[r2SCAN] petedunnite (CaZnSi2O6) (space group C2/c, monoclinic): clamped-ion dielectric permittivity ε(∞) = 3.06, ionic contribution to the dielectric constant = 6.19, refractive index = 1.75, optical anisotropy Δn = 0.039, below-gap reflectance = 0.074, electronic polarizability volume = 10.8 Å³ per formula unit; vs experimental value: refractive index 1.72 (powder, at 589 nm, middle principal value, optical microscopy)
[HSE06] Cs3TiF7 (space group P4/mbm): clamped-ion dielectric permittivity ε(∞) = 2.26, refractive index = 1.50, optical anisotropy Δn = 0.014, below-gap reflectance = 0.040, electronic polarizability volume = 15.8 Å³ per formula unit
[r2SCAN and HSE06] BaNp(PO4)2 (space group C2/c): clamped-ion dielectric permittivity ε(∞) = 3.23, ionic contribution to the dielectric constant = 10.2, refractive index = 1.80, optical anisotropy Δn = 0.124, below-gap reflectance = 0.081, electronic polarizability volume = 16.1 Å³ per formula unit
[HSE06] BaYSe2F (space group P4/mmm): clamped-ion dielectric permittivity ε(∞) = 4.92, refractive index = 2.22, optical anisotropy Δn = 0.299, below-gap reflectance = 0.143, electronic polarizability volume = 18.1 Å³ per formula unit
[r2SCAN] Ba3V4O13 (space group C2/c): clamped-ion dielectric permittivity ε(∞) = 3.32, ionic contribution to the dielectric constant = 6.40, refractive index = 1.82, optical anisotropy Δn = 0.054, below-gap reflectance = 0.085, electronic polarizability volume = 35.1 Å³ per formula unit
[r2SCAN] SrLa3MgAlO8 (space group Amm2, orthorhombic): clamped-ion dielectric permittivity ε(∞) = 4.25, ionic contribution to the dielectric constant = 29.6, refractive index = 2.06, optical anisotropy Δn = 0.066, below-gap reflectance = 0.120, electronic polarizability volume = 22.8 Å³ per formula unit
[HSE06] silver zinc indium sulfide (AgZn2InS4) (space group I-42m, tetragonal): clamped-ion dielectric permittivity ε(∞) = 5.53, refractive index = 2.35, optical anisotropy Δn = 0.025, below-gap reflectance = 0.163, electronic polarizability volume = 25.2 Å³ per formula unit
[HSE06] C8H10CoN4O6S2 (space group P-1, triclinic): clamped-ion dielectric permittivity ε(∞) = 3.26, refractive index = 1.80, optical anisotropy Δn = 0.424, below-gap reflectance = 0.082, electronic polarizability volume = 30.8 Å³ per formula unit
[HSE06] Rb2KInF6 (space group I4/m): clamped-ion dielectric permittivity ε(∞) = 1.99, refractive index = 1.41, optical anisotropy Δn = 0.008, below-gap reflectance = 0.029, electronic polarizability volume = 11.0 Å³ per formula unit
[HSE06] magnesium zinc tungsten oxide (MgZn2WO6) (space group R3, rhombohedral): clamped-ion dielectric permittivity ε(∞) = 4.27, refractive index = 2.07, optical anisotropy Δn = 0.017, below-gap reflectance = 0.121, electronic polarizability volume = 13.3 Å³ per formula unit
[r2SCAN] sodium silver oxide (Na3AgO2) (space group Ibam, orthorhombic): clamped-ion dielectric permittivity ε(∞) = 3.74, ionic contribution to the dielectric constant = 3.18, refractive index = 1.93, optical anisotropy Δn = 0.126, below-gap reflectance = 0.101, electronic polarizability volume = 9.87 Å³ per formula unit
[r2SCAN+U and HSE06] rubidium lithium vanadium chloride (Rb2LiVCl6) (space group C2/m, monoclinic): clamped-ion dielectric permittivity ε(∞) = 2.90, ionic contribution to the dielectric constant = 5.59, refractive index = 1.70, optical anisotropy Δn = 0.011, below-gap reflectance = 0.068, electronic polarizability volume = 23.3 Å³ per formula unit
[r2SCAN] Mg4B6O12Se (space group I-43m, cubic): clamped-ion dielectric permittivity ε(∞) = 2.92, ionic contribution to the dielectric constant = 5.24, refractive index = 1.71, optical anisotropy Δn = 0.000, below-gap reflectance = 0.069, electronic polarizability volume = 21.5 Å³ per formula unit
[HSE06] NiSn3(PO4)4 (space group Pm): clamped-ion dielectric permittivity ε(∞) = 3.19, refractive index = 1.78, optical anisotropy Δn = 0.045, below-gap reflectance = 0.079, electronic polarizability volume = 30.3 Å³ per formula unit
[HSE06] strontium magnesium molybdenum oxide (Sr2MgMoO6) (space group I4/m, tetragonal): clamped-ion dielectric permittivity ε(∞) = 4.16, refractive index = 2.04, optical anisotropy Δn = 0.007, below-gap reflectance = 0.117, electronic polarizability volume = 15.1 Å³ per formula unit
[r2SCAN and r2SCAN+rVV10] silver bismuth selenide (AgBi5Se8) (space group F-43m, cubic): clamped-ion dielectric permittivity ε(∞) = 11.5, ionic contribution to the dielectric constant = 13.3, refractive index = 3.40, optical anisotropy Δn = 0.000, below-gap reflectance = 0.297, electronic polarizability volume = 80.8 Å³ per formula unit